Simulation summary

Zr₃Ni₂CuGa₃ [P6̄2m, hexagonal] / DFT (r2SCAN) / V/N: 15.8 Å³ per atom
Ra₂AuSb [Fm3̄m, cubic] / DFT (r2SCAN) / V/N: 38.1 Å³ per atom
CuMnO₂ [C2/m, monoclinic] / r2SCAN+U / V/N: 11.6 Å³ per atom [lab value: volume 11.38 Å³/atom (diffraction)]
KCuGaF₆ [P4̄2₁m, tetragonal] / HSE06+D3 / V/N: 13.6 Å³ per atom [lab value: KCuGaF6 (P21/c): volume 13.52 Å³/atom (diffraction)]
K₂Ga₂Ti₃O₁₀ [R3, rhombohedral] / DFT (r2SCAN) / V/N: 12.1 Å³ per atom
Li₂Pd₃As₂O₁₂ [P2/m, monoclinic] / DFT (r2SCAN) / V/N: 11.6 Å³ per atom
Ba₂BN₂H₃ [P3m1, trigonal] / DFT (r2SCAN) / V/N: 18.8 Å³ per atom
CrVO₅ [Pmn2₁, orthorhombic] / r2SCAN+rVV10 / V/N: 12.5 Å³ per atom
wolframite indium tantalate [P2/c, monoclinic] / r2SCAN+U / V/N: 12.1 Å³ per atom [lab value: volume 11.98 Å³/atom (diffraction)]
CaBeC [Pnma, orthorhombic] / DFT (r2SCAN) / V/N: 13.1 Å³ per atom
Sb₃As [R3, rhombohedral] / r2SCAN+rVV10 / V/N: 30.4 Å³ per atom
Na₅Au₁₃ [R3m, rhombohedral] / DFT (r2SCAN) / V/N: 20.5 Å³ per atom
HfPt6Cu [Fm-3m] / DFT-PBE / V/N: 15.7 Å³ per atom
calcium pentafluoroaluminate [Cm, monoclinic] / DFT-PBE / V/N: 13.8 Å³ per atom [lab value: CaAlF5 (C2/c): volume 13.09 Å³/atom (diffraction)]
Zr₂Fe₃Al [R3̄m, rhombohedral] / DFT (r2SCAN) / V/N: 15.3 Å³ per atom
GaGe₂Sb [Pmn2₁, orthorhombic] / DFT (r2SCAN) / V/N: 25.8 Å³ per atom
NbV4C4 [I4/m] / DFT-PBEsol / V/N: 10.1 Å³ per atom
LaVO4 [I41/a], no spin / DFT (r2SCAN) / V/N: 13.5 Å³ per atom [lab value: LaVO4 (P21/c): volume 13.91 Å³/atom (diffraction)]
Cs₂PdI₆ [Fm3̄m, cubic] / r2SCAN+rVV10 / V/N: 40.0 Å³ per atom
LiMn₂Sn₂S₈ [C2, monoclinic] / DFT (r2SCAN) / V/N: 20.6 Å³ per atom
Cs₂MgBr₄ [P2₁/c, monoclinic] / HSEsol / V/N: 39.0 Å³ per atom
Cr₄Ge₃F₂₄ [R3̄, rhombohedral] / r2SCAN+U+rVV10 / V/N: 11.5 Å³ per atom
MnNiGa [P6̄2m, hexagonal] / DFT (r2SCAN) / V/N: 13.3 Å³ per atom
CsRbTe [F4̄3m, cubic] / r2SCAN+rVV10 / V/N: 54.6 Å³ per atom
TiCuGe [Pnma, orthorhombic] / DFT-PBE / V/N: 14.7 Å³ per atom
β-lithium orthotantalate / hybrid DFT (HSE06) / V/N: 9.3 Å³ per atom [lab value: volume 9.39 Å³/atom (diffraction)]
EuMn₂GeSi [I4mm, tetragonal] / DFT (r2SCAN) / V/N: 18.6 Å³ per atom
Mg2Si [Cmmm] / DFT-PBE / V/N: 19.0 Å³ per atom [lab value: Mg2Si (Fm-3m): volume 21.22 Å³/atom (diffraction)]
CuGaGe₂N₄ [I4̄, tetragonal] / r2SCANh / V/N: 11.0 Å³ per atom
SrCuScS3 [Cmcm] / HSEsol / V/N: 19.4 Å³ per atom
Cr₅VS₈ [F4̄3m, cubic] / DFT (r2SCAN) / V/N: 18.3 Å³ per atom
NaTlGa₂Se₄ [I422, tetragonal] / r2SCAN+rVV10 / V/N: 24.4 Å³ per atom